DFT results

DFT (LDA) gives Pb2SSe(11-20) (space group R-3m, no. 166) (thickness t = 8.5 Å) an ionization energy of 4.87 eV.

rev-vdW-DF2 predicts that a neutral molybdenum antisite on the selenium site (site 1 of 4) in WMo3Se8 (space group Pmm2, no. 25) (calculated in a cell of 24 atoms) has a maximum atom-resolved spin moment of 1.509 μ_B.

MACE-MPA-0 (machine-learned potential) predicts that Na2MnCl4(010) (space group Pbam, no. 55) (thickness t = 12.0 Å) has a surface energy of 0.23 J m⁻².

PET-OMat-S (machine-learned potential) predicts that Ge2BiSbTe5 (space group Cm, no. 8) has a lowest optical-branch frequency at the BZ center (negative for an imaginary mode) of -66.37 cm^-1.

DFT-PBE predicts that the (11-20) surface of akimotoite (MgSiO3) (space group R-3) (9.6 Å film) has an EA of 3.19 eV.

PBEsol+D3 predicts that Ga5AlN6(10-10) (space group P31m, no. 157) (thickness t = 14.4 Å) has an ionization energy of 5.88 eV.

DFT-PBEsol gives yttrium orthoaluminate (space group Imma, no. 74) a mean atomic volume of 10.1 Å^3/atom. As measured, YAlO3 (P63/mmc) has a volume of 12.34 Å³/atom (diffraction).

PBE0@PBE gives the (11-20) surface of SrCaSTe (space group R3m) (6.6 Å film) an EA of 2.12 eV.

DFT-PBE gives tantalum at the tungsten position in WMoO6 (space group P4mm, no. 99) (1-in-4 doping, with -1.5% equibiaxial strain parallel to (001)) (remark: doubtful) a total spin magnetic moment of the cell of 0.102 μ_B and a maximum atom-resolved spin moment of 0.007 μ_B.

DFT (LDA) predicts that Si2GeSn(11-20) (space group P3m1, no. 156) (6.1 Å film with H-terminated surfaces) has an EA of 3.16 eV.

DFT-r2SCAN predicts that lutetium nickel borocarbide(100) (space group I4/mmm, no. 139) (thickness t = 7.0 Å) has a near-Fermi-level density of states (DOS, window half-width ≈ 0.2 eV) of 0.471 states/eV per atom.

DFT-r2SCAN gives Mg3WO6 (space group P21/c, no. 14) a D_calc of 5.748 g/cc, an average nearest-neighbor distance of 1.954 Å, a lattice parameter along the a axis of 5.096 Å, a lattice parameter b of 5.295 Å, a length of lattice vector c of 9.091 Å and a β (conventional cell) of 123.8 deg.